Calculated properties

## CdI2-type TiCl2
r2SCAN+U+rVV10 results
largest spin magnetic moment in an atom-centered sphere: 1.54 μ_B

## Cr5FeRh6 (space group Immm, orthorhombic)
r2SCAN results
largest spin magnetic moment in an atom-centered sphere: 3.22 μ_B

## TiFePtZn (space group F-43m)
r2SCAN results
largest spin magnetic moment in an atom-centered sphere: 2.59 μ_B

## Fe2VSe4 (space group Cm, monoclinic)
r2SCAN+rVV10 results
largest spin magnetic moment in an atom-centered sphere: 2.99 μ_B

## GaMoSbO6 (space group P4_2nm, tetragonal)
r2SCAN results
largest spin magnetic moment in an atom-centered sphere: 1.05 μ_B
altermagnetic stabilisation energy, min E_other − min EAM: -9.5 meV per magnetic atom

## VCr2PtN (space group P4/mmm, tetragonal)
r2SCAN results
largest spin magnetic moment in an atom-centered sphere: 2.17 μ_B
average spin splitting in the highest 1 eV of occupied states: 0.181 eV
avg. spin splitting (CBM to CBM + 1 eV): 0.20 eV
max. current spin polarization P_max: 17 %
altermagnetic stabilisation energy, min E_other − min EAM: 68 meV per magnetic atom

## SrLaCuGaO5 (space group Cm, monoclinic)
r2SCAN+U results
largest spin magnetic moment in an atom-centered sphere: 0.60 μ_B
average spin splitting in the highest 1 eV of occupied states: 0.005 eV
avg. spin splitting (CBM to CBM + 1 eV): 0.001 eV
altermagnetic stabilisation energy, min E_other − min EAM: 0.1 meV per magnetic atom

## NiPd2Pt7Sb2 (space group Cmmm, orthorhombic)
r2SCAN results
largest spin magnetic moment in an atom-centered sphere: 1.17 μ_B

## V3Ir4Zn (space group P4/mmm, tetragonal)
r2SCAN results
largest spin magnetic moment in an atom-centered sphere: 0.77 μ_B

## Y12MgCo5 (space group Immm)
r2SCAN results
largest spin magnetic moment in an atom-centered sphere: 1.50 μ_B

## AgFeCl5 (space group C2/c)
r2SCAN+U+rVV10 results
largest spin magnetic moment in an atom-centered sphere: 3.85 μ_B
altermagnetic stabilisation energy, min E_other − min EAM: -28 meV per magnetic atom

## FeNb3Se8S2 (space group Pm, monoclinic)
r2SCAN+rVV10 results
largest spin magnetic moment in an atom-centered sphere: 3.02 μ_B

## NiSbAsO6 (space group P-31c)
r2SCAN+U results
largest spin magnetic moment in an atom-centered sphere: 1.76 μ_B
average spin splitting in the highest 1 eV of occupied states: 0.013 eV
avg. spin splitting (CBM to CBM + 1 eV): 0.011 eV
altermagnetic stabilisation energy, min E_other − min EAM: 1.9 meV per magnetic atom

## Mn4Ni5Si3 (space group Amm2, orthorhombic)
r2SCAN results
largest spin magnetic moment in an atom-centered sphere: 3.80 μ_B
altermagnetic stabilisation energy, min E_other − min EAM: -19 meV per magnetic atom

## Tl3NpPu2Te6 (space group C2/m, monoclinic)
r2SCAN+rVV10 results
largest spin magnetic moment in an atom-centered sphere: 4.99 μ_B

## hexagonal Mn3Sn (space group P63/mmc)
r2SCAN results
largest spin magnetic moment in an atom-centered sphere: 3.90 μ_B
altermagnetic stabilisation energy, min E_other − min EAM: -34 meV per magnetic atom
measured: ordered moment = 3 μB (hexagonal, AB-stacked breathing kagome, for Mn, neutron diffraction)

## GdAu (space group Pm-3m, cubic)
r2SCAN results
largest spin magnetic moment in an atom-centered sphere: 7.18 μ_B

## MnInZrSe3 (space group Cmcm, orthorhombic)
r2SCAN results
largest spin magnetic moment in an atom-centered sphere: 3.91 μ_B

## YMn4Fe8 (space group I4/mmm, tetragonal)
r2SCAN results
largest spin magnetic moment in an atom-centered sphere: 2.81 μ_B

## YMg3Co (space group P2_1/m, monoclinic)
r2SCAN results
largest spin magnetic moment in an atom-centered sphere: 1.27 μ_B

## Sc3CrGa3Ge2 (space group P-62m, hexagonal)
r2SCAN results
largest spin magnetic moment in an atom-centered sphere: 2.88 μ_B

## Cr2Rh3Zn (space group Pmmm, orthorhombic)
r2SCAN results
largest spin magnetic moment in an atom-centered sphere: 2.76 μ_B

## spinel CuFeRh4S8 (space group F-43m)
r2SCAN results
largest spin magnetic moment in an atom-centered sphere: 3.37 μ_B

## NaTlMoCl6 (space group P-31c, trigonal)
r2SCAN+U+rVV10 results
largest spin magnetic moment in an atom-centered sphere: 1.45 μ_B